DFT results

Calculations on MgBe2ZnS4 (No. 111) ((001) in-plane biaxial strain of +2%) with B3PW91 yield a theoretical direct band gap of 4.628 eV, a strain energy of 4.520 meV atom⁻¹ and an average in-plane stress (tensile positive) of 2.113 GPa.
Calculations on double perovskite tricalcium tungstate ((100) in-plane biaxial strain of +2.4%) with HSEsol+SOC yield a theoretical direct band gap of 4.843 eV, a strain energy of 11.21 meV atom⁻¹ and an average in-plane stress (tensile positive) of 5.823 GPa.
Calculations on NaH2N (P21/m) with GW (G₀W₀@HSE06) yield a theoretical direct band gap of 5.240 eV.
Experiment gives BP (F-43m) a smallest direct gap of 4.25 eV (film, photo- and electroreflectance). Calculations on BP (R-3m) with GFN1-xTB (tight binding) yield a theoretical direct band gap of 2.478 eV.
With HSE06+D3(BJ), we obtain for InGa7Se6S2 (No. 156) a theoretical direct band gap of 1.766 eV.
Calculations on KAsO3 (potassium metaarsenate) (No. 148) with DD-RSH-CAM yield a theoretical direct band gap of 7.269 eV.
With GW (G₀W₀@r2SCAN), we obtain for CdTiWO6 (No. 149) a theoretical direct band gap of 4.348 eV.
Calculations on NaAgSe (No. 216) with B3PW91 yield a theoretical direct band gap of 1.398 eV.